First-principles data

Q: What does DFT (r2SCAN) give for LaFe6Sn6 in P6/mmm (remark: metallic, and in good metals electrons carry most of the heat)?
A: The B/G is 1.71, the compressional wave velocity is 4.50 km s⁻¹, the shear sound velocity is 2.58 km s⁻¹, the Debye sound velocity v_D is 2.87 km s⁻¹, the Θ_D is 324 K and the minimum lattice thermal conductivity κ_min is 0.78 W/m-K.

Task: estimate the DFT (r2SCAN) result for Ge2ON2 in Cmc21.
Answer: B/G 1.30, compressional wave velocity 6.16 km s⁻¹, shear sound velocity 3.80 km s⁻¹, Debye sound velocity v_D 4.19 km s⁻¹, Θ_D 520 K and minimum lattice thermal conductivity κ_min 1.3 W/m-K

Task: estimate the DFT (r2SCAN) result for Ta2RhAu in Pmmm (remark: metallic, and in good metals electrons carry most of the heat).
Answer: B/G 2.77, compressional wave velocity 4.54 km s⁻¹, shear sound velocity 2.24 km s⁻¹, Debye sound velocity v_D 2.52 km s⁻¹, Θ_D 295 K and minimum lattice thermal conductivity κ_min 0.78 W/m-K

Q: What does r2SCAN+rVV10 give for C10H8CoN8O2 in P-1?
A: The B/G is 1.97, the compressional wave velocity is 4.43 km s⁻¹, the shear sound velocity is 2.44 km s⁻¹, the Debye sound velocity v_D is 2.72 km s⁻¹, the Θ_D is 375 K and the minimum lattice thermal conductivity κ_min is 1.1 W/m-K.

Task: estimate the DFT (r2SCAN) result for HoAu3 in Pmmn (remark: metallic, and in good metals electrons carry most of the heat).
Answer: B/G 3.74, compressional wave velocity 3.15 km s⁻¹, shear sound velocity 1.40 km s⁻¹, Debye sound velocity v_D 1.58 km s⁻¹, Θ_D 175 K and minimum lattice thermal conductivity κ_min 0.46 W/m-K

Task: estimate the DFT (r2SCAN) result for Mg16Al13 in I-43m (remark: metallic, and in good metals electrons carry most of the heat).
Answer: B/G 1.75, compressional wave velocity 6.66 km s⁻¹, shear sound velocity 3.79 km s⁻¹, Debye sound velocity v_D 4.22 km s⁻¹, Θ_D 465 K and minimum lattice thermal conductivity κ_min 1.1 W/m-K

Q: What does DFT (r2SCAN) give for ErRuSi in Pnma (remark: metallic, and in good metals electrons carry most of the heat)?
A: The B/G is 2.44, the compressional wave velocity is 4.90 km s⁻¹, the shear sound velocity is 2.52 km s⁻¹, the Debye sound velocity v_D is 2.82 km s⁻¹, the Θ_D is 324 K and the minimum lattice thermal conductivity κ_min is 0.82 W/m-K.

Q: What does DFT (r2SCAN) give for Ca4Au3Zn in Pmm2 (remark: metallic, and in good metals electrons carry most of the heat)?
A: The B/G is 2.39, the compressional wave velocity is 3.33 km s⁻¹, the shear sound velocity is 1.73 km s⁻¹, the Debye sound velocity v_D is 1.93 km s⁻¹, the Θ_D is 196 K and the minimum lattice thermal conductivity κ_min is 0.44 W/m-K.

Task: estimate the r2SCAN+rVV10 result for 6R-TaSe2 in R3m (remark: metallic, and in good metals electrons carry most of the heat).
Answer: B/G 1.48, compressional wave velocity 3.20 km s⁻¹, shear sound velocity 1.91 km s⁻¹, Debye sound velocity v_D 2.11 km s⁻¹, Θ_D 224 K and minimum lattice thermal conductivity κ_min 0.50 W/m-K
In experiments on TaSe2 (1T, commensurate CDW (star-of-David), triclinic AC stacking, P-1), the Debye temperature is 206 K (single crystal, calorimetric, specific heat).

Q: What does DFT (r2SCAN) give for SrCa3Hf4O12 in Pm?
A: The B/G is 1.70, the compressional wave velocity is 6.49 km s⁻¹, the shear sound velocity is 3.72 km s⁻¹, the Debye sound velocity v_D is 4.14 km s⁻¹, the Θ_D is 524 K and the minimum lattice thermal conductivity κ_min is 1.4 W/m-K.

Task: estimate the DFT (r2SCAN) result for Ba2CaB2S6 in C2/m.
Answer: B/G 2.31, compressional wave velocity 4.50 km s⁻¹, shear sound velocity 2.36 km s⁻¹, Debye sound velocity v_D 2.64 km s⁻¹, Θ_D 272 K and minimum lattice thermal conductivity κ_min 0.61 W/m-K

Q: What does DFT (r2SCAN) give for Sc3PTe in P21/m (remark: metallic, and in good metals electrons carry most of the heat)?
A: The B/G is 1.78, the compressional wave velocity is 5.59 km s⁻¹, the shear sound velocity is 3.17 km s⁻¹, the Debye sound velocity v_D is 3.53 km s⁻¹, the Θ_D is 376 K and the minimum lattice thermal conductivity κ_min is 0.85 W/m-K.

Q: What does DFT (r2SCAN) give for Co5SiB2 in I4/mcm (remark: metallic, and in good metals electrons carry most of the heat)?
A: The B/G is 2.40, the compressional wave velocity is 7.03 km s⁻¹, the shear sound velocity is 3.64 km s⁻¹, the Debye sound velocity v_D is 4.07 km s⁻¹, the Θ_D is 578 K and the minimum lattice thermal conductivity κ_min is 1.8 W/m-K.

Q: What does DFT (r2SCAN) give for AgCuAl2Se4 in I-42m?
A: The B/G is 2.84, the compressional wave velocity is 4.47 km s⁻¹, the shear sound velocity is 2.19 km s⁻¹, the Debye sound velocity v_D is 2.46 km s⁻¹, the Θ_D is 257 K and the minimum lattice thermal conductivity κ_min is 0.61 W/m-K.

Q: What does DFT (r2SCAN) give for ZrPd2Si2 in Cmc21 (remark: metallic, and in good metals electrons carry most of the heat)?
A: The B/G is 2.50, the compressional wave velocity is 5.89 km s⁻¹, the shear sound velocity is 3.01 km s⁻¹, the Debye sound velocity v_D is 3.37 km s⁻¹, the Θ_D is 400 K and the minimum lattice thermal conductivity κ_min is 1.1 W/m-K.

Q: What does DFT (r2SCAN) give for BaSr3Nb4O12 in P4/mmm (remark: metallic, and in good metals electrons carry most of the heat)?
A: The B/G is 2.02, the compressional wave velocity is 7.10 km s⁻¹, the shear sound velocity is 3.88 km s⁻¹, the Debye sound velocity v_D is 4.32 km s⁻¹, the Θ_D is 543 K and the minimum lattice thermal conductivity κ_min is 1.5 W/m-K.

Task: estimate the DFT (r2SCAN) result for CaLaGa3 in Cmcm (remark: metallic, and in good metals electrons carry most of the heat).
Answer: B/G 1.34, compressional wave velocity 4.66 km s⁻¹, shear sound velocity 2.85 km s⁻¹, Debye sound velocity v_D 3.15 km s⁻¹, Θ_D 321 K and minimum lattice thermal conductivity κ_min 0.68 W/m-K

Task: estimate the DFT (r2SCAN) result for BaIr2GeAs in I4mm (remark: metallic, and in good metals electrons carry most of the heat).
Answer: B/G 1.87, compressional wave velocity 3.84 km s⁻¹, shear sound velocity 2.15 km s⁻¹, Debye sound velocity v_D 2.39 km s⁻¹, Θ_D 255 K and minimum lattice thermal conductivity κ_min 0.58 W/m-K

Task: estimate the r2SCAN+rVV10 result for AgGaGeSe4 in I-4.
Answer: B/G 2.21, compressional wave velocity 3.37 km s⁻¹, shear sound velocity 1.79 km s⁻¹, Debye sound velocity v_D 2.00 km s⁻¹, Θ_D 202 K and minimum lattice thermal conductivity κ_min 0.45 W/m-K

Task: estimate the r2SCAN+rVV10 result for Cs3TaS4 in Pnma.
Answer: B/G 2.75, compressional wave velocity 2.59 km s⁻¹, shear sound velocity 1.28 km s⁻¹, Debye sound velocity v_D 1.44 km s⁻¹, Θ_D 131 K and minimum lattice thermal conductivity κ_min 0.27 W/m-K

Q: What does r2SCAN+U give for CrWO3 in P21/c?
A: The B/G is 2.45, the compressional wave velocity is 5.69 km s⁻¹, the shear sound velocity is 2.92 km s⁻¹, the Debye sound velocity v_D is 3.27 km s⁻¹, the Θ_D is 435 K and the minimum lattice thermal conductivity κ_min is 1.3 W/m-K.

Task: estimate the DFT (r2SCAN) result for MgHf2Mo in P4/mmm (remark: metallic, and in good metals electrons carry most of the heat).
Answer: B/G 2.07, compressional wave velocity 3.95 km s⁻¹, shear sound velocity 2.14 km s⁻¹, Debye sound velocity v_D 2.39 km s⁻¹, Θ_D 261 K and minimum lattice thermal conductivity κ_min 0.62 W/m-K

Task: estimate the DFT (r2SCAN) result for Nb3Fe8In in P3m1 (remark: metallic, and in good metals electrons carry most of the heat).
Answer: B/G 1.84, compressional wave velocity 5.58 km s⁻¹, shear sound velocity 3.13 km s⁻¹, Debye sound velocity v_D 3.49 km s⁻¹, Θ_D 433 K and minimum lattice thermal conductivity κ_min 1.1 W/m-K

Q: What does DFT (r2SCAN) give for Mg3IrZn8 in R3m (remark: metallic, and in good metals electrons carry most of the heat)?
A: The B/G is 1.64, the compressional wave velocity is 4.96 km s⁻¹, the shear sound velocity is 2.87 km s⁻¹, the Debye sound velocity v_D is 3.19 km s⁻¹, the Θ_D is 385 K and the minimum lattice thermal conductivity κ_min is 0.98 W/m-K.